DFT results

## rhombohedral Al1 Au3 Mg4 (R-3m)
SevenNet-l3i5 (machine-learned potential) results
elastic constant C11: 84.98 GPa
elastic constant C12: 71.42 GPa
elastic constant C13: 50.65 GPa
elastic constant C33: 93.77 GPa
elastic constant C44: 3.13 GPa

## orthorhombic Cu2 Ta1 W3 (Cmmm), [010] axis strained uniaxially by -1.5%
r²SCAN results
longest distance from Cu to its first shell of neighbours: 3.281 Å
mean transverse strain: 0.471 %

## orthorhombic As1 Ge1 Se1 (Pnna)
r²SCAN+rVV10 results
lattice constant a: 5.085 Å
lattice constant b: 10.19 Å
lattice constant c: 11.92 Å
density: 4.876 g/cm³
mean distance to the nearest neighbour: 2.395 Å
experimental value: a = 5.062, b = 10.117, c = 11.687 Å (diffraction, on the paper's own axes), density 5.03 g/cm³ (X-ray density, X-ray diffraction)

## hexagonal O3 Sb2 (P63mc)
TM results
mean electron effective mass: 0.39 electron masses